According to r2SCAN+rVV10, Sn3As2 (R-3m) (no spin) has an energy of formation of -0.1 eV/atom. According to DFT-r2SCAN, Bi<sub>8</sub>IrO<sub>15</sub> (Cm) has a net moment of 0.0 μB/atom. According to a study of an altermagnet's splitting in HSE06 (with r2SCAN's k-mesh correction), monoclinic Cu2 Ho1 O4 (C2/c, monoclinic) (remark: from a coarse k-mesh) has a mean altermagnetic splitting in HSE06 of 0.037 eV. At the r2SCAN+rVV10 level, MnTaNb<sub>2</sub>S<sub>6</sub> (P6<sub>3</sub>22) shows a density of 5.65 g/cm³, an energy above competing phases of -1 meV/atom, a cohesive energy of 5.71 eV/atom and a states at Fermi level of 0.31 per eV per atom. At the DFT-r2SCAN level, the (001) surface of RuRe<sub>2</sub>O<sub>6</sub> (P4<sub>2</sub>/mnm) shows a work function of 4.2 eV. At the r2SCAN+rVV10 level, V3Sb2 (Pna21) shows an energy of formation of -0.2 eV/atom. According to r2SCAN+U, CeMoO<sub>3</sub> (Pnma) has a volume of 13 Å³/atom. According to the learned potential PET-MAD, at its own relaxed structure and not DFT's, CuS (R-3m) has a volume in a learned potential, at its own relaxed structure of 17.27 Å³ per atom, a formation energy in a learned potential, at its own relaxed structures of -0.260 eV per atom and an energy above rivals in a learned potential, at its own relaxed structures of 23 meV per atom. In experiments on CuS (P63/mmc), the volume is 16.97 Å³/atom (diffraction) and the formation enthalpy is -53.1 kJ/mol (298 K). At the DFT-r2SCAN level, Y<sub>2</sub>Ge (P-62m) shows an energy of formation of -0.8 eV/atom. At the r2SCAN+rVV10 level, cubic CoSe<sub>2</sub> shows a volume of 17 Å³/atom. When it is measured, the volume is 16.76 Å³/atom (diffraction). At the DFT-r2SCAN level, TcOsSb<sub>4</sub> (P2/m) shows a shear modulus of 81 GPa and a Young's modulus of 201 GPa. At the DFT-r2SCAN level, Mn2Co4Ga (P63/mmc) shows a largest atomic moment of 3.26 μB, a magnetisation of 1.75 T, a size of the spin polarisation at Fermi level of 29 % and a lead of parallel spins over the best other order of 80 meV per magnetic atom. At the r2SCAN+rVV10 level, TiMoCo<sub>2</sub>Ge<sub>2</sub> (Pmn2<sub>1</sub>) shows an energy of formation of -0.4 eV/atom. According to DFT-r2SCAN, TbCoIn<sub>2</sub> (Pmma) has a volume of 21 Å³/atom. According to DFT-r2SCAN, NaFePd<sub>2</sub> (P4/mmm) has an energy of formation of 0.0 eV/atom. At the r2SCAN+U level, SrCuF4 (I4/mcm) shows a shear modulus of 27 GPa and a Young's modulus of 73 GPa.